Simulation summary

Calculations on tetragonal NbMo3 (P4/mmm, tetragonal) with DFT-PBEsol yield an average volume per atom of 16 Å³ per atom. With PET-OMAD-S (machine-learned potential), we obtain for h-ScN (P63/mmc) an average volume per atom of 13 Å³ per atom. Measurements on ScN (Fm-3m) find a volume of 10.94 Å³/atom (diffraction). With DFT (LDA), we obtain for γ-titanium aluminide an average volume per atom of 15 Å³ per atom. Calculations on Cd2ZnGe (F-43m) with DFT-PBEsol yield an average volume per atom of 19 Å³ per atom.